PbSnS₂ (space group R3̄m, rhombohedral) by MS2 (remark: doubtful: the gap is so narrow that the bands may be crossed or inverted) => calculated smallest direct gap 0.018 eV
Li2ZrN2 (space group P-3m1), (10-11) surface, 10.0 Å film by r²SCAN => calculated smallest direct gap 1.781 eV
Mo2SSe3 (space group Pmn21), sheet, 1 layer by HSEsol => calculated smallest direct gap 1.974 eV
WSSe (space group P3̄m1, trigonal), free-standing 2D crystal, 2 layers by r2SCAN+rVV10 => calculated smallest direct gap 1.325 eV [lab value: WSSe (alloy, P63/mmc): optical gap = 1.77 eV (1 layer, micro-photoluminescence peak)]